{"formula": "rock-salt scandium mononitride", "sg": "Fm3̄m, #225", "xc": "SevenNet-l3i5 (machine-learned potential)", "mean atomic volume [Å^3/atom]": 11.5, "observed": "volume 10.94 Å³/atom (diffraction)"}
{"formula": "AlIn₃P₄", "sg": "P4̄3m, #215", "xc": "DFT-PBEsol", "mean atomic volume [Å^3/atom]": 24.0}
{"formula": "Lu₃TiH₈", "sg": "Pm3̄m, #221", "xc": "PET-OMAD-S (machine-learned potential)", "mean atomic volume [Å^3/atom]": 9.2}
{"formula": "Hf₂Pd", "sg": "I4/mmm, #139", "case": "under biaxial strain of +0.5% in the (001) plane", "xc": "DFT-PBE", "mean atomic volume [Å^3/atom]": 19.7, "observed": "unstrained Hf2Pd (I4/mmm): volume 19.48 Å³/atom (diffraction)"}
{"formula": "Sc2AlN3", "sg": "I4/mmm", "xc": "DFT-r2SCAN", "mean atomic volume [Å^3/atom]": 10.5}
{"formula": "fluorite-type lanthanum dihydride", "sg": "Fm3̄m, #225", "case": "under biaxial strain of -0.5% in the (001) plane", "xc": "DFT-r2SCAN", "mean atomic volume [Å^3/atom]": 15.1, "observed": "unstrained LaH2 (Fm-3m): volume 15.17 Å³/atom (diffraction)"}
{"formula": "rock-salt strontium telluride", "sg": "Fm3̄m, #225", "case": "[001] axis strained uniaxially by -2%", "xc": "PET-MAD-S 1.6+D3(BJ) (machine-learned potential)", "mean atomic volume [Å^3/atom]": 36.1}
{"formula": "BV₂", "sg": "P3̄m1, #164", "xc": "DFT-r2SCAN", "mean atomic volume [Å^3/atom]": 11.3}
{"formula": "antifluorite rubidium telluride", "xc": "DFT-PBE", "mean atomic volume [Å^3/atom]": 53.4}
{"formula": "L12 scandium trialuminide", "case": "under biaxial strain of +2.4% in the (111) plane", "xc": "AM05", "mean atomic volume [Å^3/atom]": 17.5}
{"formula": "BN", "sg": "Fmm2", "xc": "DFT (LDA)", "mean atomic volume [Å^3/atom]": 8.7, "observed": "BN (F-43m): volume 5.91 Å³/atom (diffraction)"}
{"formula": "Li₃In₂", "sg": "R3̄m, #166", "xc": "PET-OMAD-S (machine-learned potential)", "mean atomic volume [Å^3/atom]": 18.4, "observed": "volume 19.18 Å³/atom (diffraction)"}
{"formula": "TaP₂ (tantalum diphosphide)", "sg": "C2/m, #12", "xc": "DFT-PBEsol", "mean atomic volume [Å^3/atom]": 15.6}
{"formula": "LaPb3", "sg": "Pm-3m", "xc": "r²SCAN+D3(BJ)", "mean atomic volume [Å^3/atom]": 29.6, "observed": "volume 30.16 Å³/atom (diffraction)"}
{"formula": "PbTiSe₃", "sg": "P4mm, #99", "xc": "DFT-PBEsol", "mean atomic volume [Å^3/atom]": 26.5}
{"formula": "LiGaGe", "sg": "P63mc", "xc": "PET-OMAD-S (machine-learned potential)", "mean atomic volume [Å^3/atom]": 16.9, "observed": "volume 17.07 Å³/atom (diffraction)"}